Compound & Symmetry & experimental value & Method & Formation energy from the elements [eV atom⁻¹] \\
\hline
Ca4 Si1 Te2 & No. 122 & - & r2SCAN+rVV10 & -1.28 \\
Bi5 I8 La3 O8 & No. 35 & - & r2SCAN+rVV10 & -1.85 \\
aragonite calcium carbonate & - & formation enthalpy -1207 kJ/mol (orthorhombic) & r²SCAN & -2.43 \\
zinc blende aluminum arsenide & No. 216 & formation enthalpy -27 kcal/mol, or -0.585 eV/atom & r²SCAN & -0.63 \\
Ag2 Al1 Ga1 O4 & No. 164 & - & r²SCAN & -1.79 \\
B3 Ir1 Mo3 Pt1 & No. 160 & - & r²SCAN & -0.15 \\
ScAlO3 (scandium aluminate) & No. 148 & - & r²SCAN & -3.51 \\
Al4O2(BO4)(BO3) & Cmc21 & Al4O2(BO4)(BO3) (orthorhombic): formation enthalpy -4690.7 kJ/mol (298 K) & r²SCAN & -3.03 \\
NiAs-type magnesium sulfide & - & MgS (Fm-3m): formation enthalpy -345 kJ/mol (298 K, thermochemical tables) & r²SCAN & -1.65 \\
Al1 Be4 Cu1 O6 & No. 194 & - & r2SCAN+U & -2.82 \\
Mg1 Sr1 Te2 & No. 14 & - & r2SCAN+rVV10 & -1.42 \\
Ca3 S6 Y2 & No. 12 & - & r²SCAN & -2.43 \\
Ag4 Sn3 Te8 Ti1 & No. 166 & - & r²SCAN & -0.25 \\
Be19 Mg1 S20 & No. 9 & - & r²SCAN & -1.16 \\
Ga7 O48 Pt2 Sc23 & No. 1 & - & HSE06 & -3.10 \\
Ba1 Gd1 O3 & No. 167 & - & r²SCAN & -2.94 \\
C6 Hf2 N3 Ta6 & No. 12 & - & r²SCAN & -0.93 \\
Cu2SiSe2S & Cc & - & r²SCAN & -0.40 \\
Mg2InNbN4 & I-42m & - & r2SCAN+rVV10 & -0.93 \\
Al1 In1 Se6 Si2 & No. 127 & - & r2SCAN+rVV10 & -0.60 \\
K2 Se4 Si1 Zn1 & No. 121 & - & r²SCAN & -1.05 \\
H2 Lu2 O6 Sc2 Se1 & No. 160 & - & vdW-DF-cx & -2.82 \\
IrCu3 & P2/c & - & r²SCAN & 0.04 \\
inverse spinel magnesium orthostannate & No. 74 & - & r²SCAN & -2.51 \\